First-principles data

Heusler Pd2ZrAl [Fm-3m] by PBE+D3 → average volume per atom 16.3 Å^3/atom
half-Heusler LaPdBi by vdW-DF-cx → average volume per atom 26.9 Å^3/atom
lithium trivanadate [P2_1/m, No. 11] by revPBE → average volume per atom 12.4 Å^3/atom; vs experiment: volume 11.48 Å³/atom (diffraction)
CsSbSe2 [P21/c] by vdW-DF3-opt2 → average volume per atom 34.9 Å^3/atom; vs experiment: volume 35.65 Å³/atom (diffraction)
Ni3Ti-type ZrPd3 by HSE06+D3 → average volume per atom 15.2 Å^3/atom; vs experiment: volume 15.74 Å³/atom (diffraction)
Pb4Ga4GeS12 [P-42_1c, No. 114] by HSE → average volume per atom 24.4 Å^3/atom; vs experiment: volume 23.43 Å³/atom (293 K, diffraction)
FeSi-type RuGe by optB86b-vdW → average volume per atom 14.4 Å^3/atom
zircon-type holmium phosphate by GGA-PBEsol → average volume per atom 11.7 Å^3/atom; vs experiment: volume 11.86 Å³/atom (diffraction)
chalcostibite copper antimony disulfide by RPBE → average volume per atom 22.4 Å^3/atom; vs experiment: volume 20.69 Å³/atom (diffraction)
pyrochlore silver antimonate by rev-vdW-DF2 → average volume per atom 13.9 Å^3/atom; vs experiment: volume 13.44 Å³/atom (298 K, diffraction)
HoCoO3 [Pnma] by r²SCAN → average volume per atom 10.1 Å^3/atom; vs experiment: volume 10.27 Å³/atom (diffraction)
CeVO4 [I41/amd] by PBE+U → average volume per atom 14.7 Å^3/atom; vs experiment: volume 14.83 Å³/atom (diffraction)
schafarzikite (FeSb2O4) by revPBE → average volume per atom 16.8 Å^3/atom; vs experiment: volume 15.60 Å³/atom (diffraction)
sodium metaborate [R-3c, No. 167] by rVV10 → average volume per atom 10.9 Å^3/atom; vs experiment: volume 11.08 Å³/atom (diffraction)
NbS2Cl2 [C2/m, No. 12] by PBE0 (remark: it relaxed far from the starting structure) → average volume per atom 26.2 Å^3/atom; vs experiment: volume 21.90 Å³/atom (diffraction)
NaCl-type cesium fluoride by r2SCAN0 → average volume per atom 26.8 Å^3/atom; vs experiment: volume 27.11 Å³/atom (diffraction)
β-uranium trioxide [P2_1, No. 4] by PET-OMat (a learned potential that was trained on PBE), at its own relaxed structure and not DFT's (remark: in space group P2_1/m) → average volume per atom 15.9 Å^3/atom; vs experiment: UO3 (Pm-3m): volume 18.06 Å³/atom (diffraction)
Hg3AsS4Cl [P6_3mc, No. 186] by HSE06+D3 → average volume per atom 23.3 Å^3/atom
cobalt phosphorus trisulfide [C2/m, No. 12] by AM05 (remark: it relaxed far from the starting structure) → average volume per atom 26.9 Å^3/atom
iodine monochloride [P2_1/c, No. 14] by HSE (remark: it relaxed far from the starting structure) → average volume per atom 45.0 Å^3/atom; vs experiment: volume 35.72 Å³/atom (diffraction)
Pd-Pb compound PdPb2 [I4/mcm, No. 140] by vdW-DF2 → average volume per atom 27.7 Å^3/atom; vs experiment: volume 22.95 Å³/atom (diffraction)
Sc-Ni compound ScNi [Pm-3m, No. 221] by vdW-DF2 → average volume per atom 16.7 Å^3/atom; vs experiment: volume 15.94 Å³/atom (diffraction)
lithium hexafluorozirconate [P-31m, No. 162] by r2SCAN+D3 → average volume per atom 10.8 Å^3/atom; vs experiment: volume 11.09 Å³/atom (diffraction)
magnesite (magnesium carbonate) [R-3c, No. 167] by PBEsol, at 300 K with vibrations, on the crystal relaxed again in that → average volume per atom 9.5 Å^3/atom; vs experiment: volume 9.29 Å³/atom (diffraction)